[r²SCAN] Cd2ZnS3 (space group P3m1): conduction-band effective mass = 0.16 m0
[PBE] Cr6RuPdN2 (space group P4/mmm): electronic DOS in a window of about ±0.2 eV centered on the Fermi energy = 1.068 states/eV per atom, spin polarization around the Fermi energy = 19.15 %, maximum atom-resolved spin moment = 2.311 Bohr magnetons
[GFN1-xTB (tight binding)] SbB3N4 (space group Imm2): volume per atom = 13.4 Å3/atom
[WC] L12 PdAu3, -3% uniaxial strain along [001] (remark: doubtful): electronic DOS in a window of about ±0.2 eV centered on the Fermi energy = 0.320 states/eV per atom
[PET-OMat-S (machine-learned potential)] MnPd4 (space group I4/mmm): formation energy from the elements = -0.14 eV/atom
[PBE+D3(BJ)] delta-GaSe (space group P63mc): volume per atom = 24.5 Å3/atom [observed: volume = 24.41 Å³/atom (diffraction)]
[PET-OMat-S (machine-learned potential)] MnCoC2O6 (space group R-3) (remark: not the ground state; without LO-TO splitting): highest phonon wavenumber at q = 0 (without LO–TO splitting) = 1377 cm⁻¹
[HSE06@PBE] Zn4SeS3 (space group P-43m), at 15 GPa: computed smallest valence-to-conduction band gap at the same k-point = 3.395 eV
[PET-OMAD-S+D3(BJ) (machine-learned potential)] α-Zn3P2, +2% biaxial strain in the (100) plane: E_strained − E_unstrained = 6.408 meV atom⁻¹, mean in-plane normal stress in the tension-positive convention = 2.953 GPa
[optB88-vdW] NbP (space group P-6m2): electronic DOS in a window of about ±0.2 eV centered on the Fermi energy = 0.278 states/eV per atom, average Fermi velocity = 3.031 10⁵ m/s
[WC] ordered ScIn0.5Al0.5O3 (space group R3), at 6 GPa: volume per atom = 10.8 Å3/atom
[PBE+D3(BJ)] ordered SnS1.75Se0.25 (space group P3m1), +1.5% uniaxial strain along [0001]: hole effective mass mh* harmonically averaged over directions = 0.522 m0, E_strained − E_unstrained = 0.367 meV atom⁻¹, uniaxial stress (+ tensile, − compressive) = 0.394 GPa